{"formula": "Bi1 Ge1 Sb1 Se4", "sg": "R3m, rhombohedral", "xc": "rev-vdW-DF2", "E_f [eV atom⁻¹]": -0.29}
{"formula": "NaLiCa2H2Si2O8", "sg": "P1", "xc": "DFT-PBEsol", "cell volume per atom [Å3/atom]": 11.2}
{"formula": "Al1 As2 Ga2 Sb1", "sg": "Imm2, orthorhombic", "case": "(010) face, 8.3 Å film", "xc": "PBEsol+D3(BJ)", "electron affinity χ [eV]": 4.11}
{"formula": "CaH4CdO4", "case": "neutral H vacancy (site 2 of 2) in a sheet, 20-atom cell", "xc": "HSE06@PBE", "remark": "doubtful", "calculated largest energy gap near the Fermi level [eV]": 2.305}
{"formula": "rhombohedral chromium(III) chloride", "case": "point defect Mn_Cr, 1 in 8", "xc": "rVV10", "unit-cell parameter a [Å]": 5.975, "c [Å]": 17.14, "average distance from the dopant site to its 6 nearest neighbors [Å]": 2.328, "ΔV_atom/V_atom [%]": -0.505}
{"formula": "GST124", "sg": "R3m, rhombohedral", "case": "freestanding sheet, 1 layer", "xc": "DFT-HSE06", "remark": "doubtful", "electron affinity χ [eV]": 4.17}
{"formula": "Cu1 Zn1", "sg": "R3̄m, rhombohedral", "case": "(112̄0) face, 7.9 Å film", "xc": "DFT-r2SCAN", "γ_surf [J/m²]": 1.43}
{"formula": "In2GaAl3N6", "sg": "Cm", "case": "neutral N vacancy (site 3 of 6), 36-atom cell", "xc": "DFT-PBEsol", "mean outward NN displacement Δr around the defect [Å]": 0.010, "largest host-atom relaxation distance [Å]": 0.102}
{"formula": "m-zirconia", "case": "(010) face, 5.2 Å film", "xc": "vdW-DF-cx", "E_vac − E_VBM [eV]": 3.69}
{"formula": "aluminum sulfide", "sg": "R3̄c, rhombohedral", "case": "(101̄1) face, 7.5 Å film", "lab value": "bulk Al2S3 (α, P61): band gap = 4.1 eV (300 K)", "xc": "HSEsol", "calculated electronic band gap [eV]": 3.61}
{"formula": "Co2 Fe1", "sg": "P6̄m2, hexagonal", "xc": "DFT-PBEsol", "electronic density of states near the Fermi level (within about 0.2 eV) [states/eV per atom]": 1.509, "spin polarization around the Fermi energy [%]": 15.02, "maximum local spin moment [Bohr magnetons]": 1.646}
{"formula": "Br3 I3 Mg2 Pb1", "sg": "Pm, monoclinic", "xc": "PBEsol+D3(BJ)", "remark": "doubtful", "average electron effective mass [m0]": 0.86}
{"formula": "In3PAsSb", "sg": "Cm", "case": "(010) surface, 6.6 Å film", "xc": "DFT-r2SCAN", "E_vac − E_VBM [eV]": 5.10}
{"formula": "tetrapalladium sulfide", "sg": "P4̄2₁c, tetragonal", "case": "(001) face, 5.5 Å film", "xc": "SevenNet-l3i5 (machine-learned potential)", "γ_surf [J/m²]": 0.83}
{"formula": "Cd1 Hg1 S1 Te1", "sg": "P3m1, trigonal", "xc": "Stillinger-Weber (force field)", "cell volume per atom [Å3/atom]": 29.0}
{"formula": "indium bismuthide", "sg": "Immm, orthorhombic", "xc": "MACE-MPA-0 (machine-learned potential)", "E_f [eV atom⁻¹]": 0.02}
{"formula": "hafnium silicate", "sg": "I4̄m2, tetragonal", "case": "(100) face, 3.7 Å film", "xc": "DFT-PBE", "γ_surf [J/m²]": 0.67}
{"formula": "hexagonal Ni₃Sn", "case": "(0001) face, 10.6 Å film", "xc": "DFT-PBE", "remark": "doubtful", "electronic density of states near the Fermi level (within about 0.2 eV) [states/eV per atom]": 0.887}
{"formula": "tantalum nitride", "sg": "P3̄m1, trigonal", "case": "under -1.5% of biaxial strain in the (0001) plane", "xc": "DFT-PBEsol", "unit-cell parameter a [Å]": 2.849, "c [Å]": 5.898}
{"formula": "TaWMo2P4", "sg": "Cm", "case": "neutral P interstitial, 24-atom cell, from the pure elements", "xc": "DFT (LDA)", "remark": "doubtful: it includes the strain energy of another functional's geometry", "ΔEf [eV]": 3.69}
{"formula": "rutile-type iridium oxide", "case": "point defect V_Ir⁰, 24-atom cell", "xc": "DFT-PBEsol", "mean outward NN displacement Δr around the defect [Å]": 0.096, "largest host-atom relaxation distance [Å]": 0.135}
{"formula": "Au1 Ni1 Sn8", "sg": "C222, orthorhombic", "case": "(010) face, 5.7 Å film", "xc": "PET-OMat-S (machine-learned potential)", "γ_surf [J/m²]": 0.28}
{"formula": "Ge1 Mo1 S8 Y2", "sg": "I4̄m2, tetragonal", "xc": "DFT-PBE", "calculated electronic band gap [eV]": 0.59}
{"formula": "Na4ZnHg3As4", "sg": "I-42m", "xc": "PET-OMat-S (machine-learned potential)", "highest zone-center phonon frequency of the computed cell [cm⁻¹]": 168.8, "mixing energy relative to NaZnAs and NaHgAs in the P4/nmm structure [meV/atom]": 9.051}
{"formula": "Al2GaB3N3P3", "sg": "P31m", "xc": "HSEsol", "calculated electronic band gap [eV]": 1.84}
{"formula": "Bi1 Sb3 Se2 Te4", "sg": "Cm, monoclinic", "case": "freestanding sheet, 2 layers", "xc": "r2SCAN+D3(BJ)", "remark": "doubtful", "electron affinity χ [eV]": 4.32}
{"formula": "Ge2SbScSe5", "sg": "P3m1", "case": "sheet, 1 layer", "xc": "DFT (LDA)", "remark": "doubtful", "electron affinity χ [eV]": 4.44}
{"formula": "C1 In1 Nb1 Sc1", "sg": "P6₃mc, hexagonal", "xc": "SevenNet-0 (machine-learned potential)", "remark": "without LO-TO splitting", "top zone-centre optical mode [cm⁻¹]": 523}
{"formula": "O8 Ti3 V1", "sg": "C2/m, monoclinic", "xc": "DFT-PBE", "remark": "doubtful", "electronic density of states near the Fermi level (within about 0.4 eV) [states/eV per atom]": 0.276, "spin polarization around the Fermi energy [%]": 90.24}
{"formula": "Nb1 S2 Sn1", "sg": "P6₃/mmc, hexagonal", "case": "point defect As_Sn, 1 in 8", "xc": "DFT-PBE", "electronic density of states near the Fermi level (within about 0.4 eV) [states/eV per atom]": 0.326}
{"formula": "copper disulfide", "sg": "Pa3̄, cubic", "lab value": "volume = 16.17 Å³/atom (diffraction)", "xc": "DFT (LDA)", "cell volume per atom [Å3/atom]": 15.1}
{"formula": "Hf1 O4 W1", "sg": "Pmmm, orthorhombic", "xc": "AM05", "electronic density of states near the Fermi level (within about 0.4 eV) [states/eV per atom]": 0.496}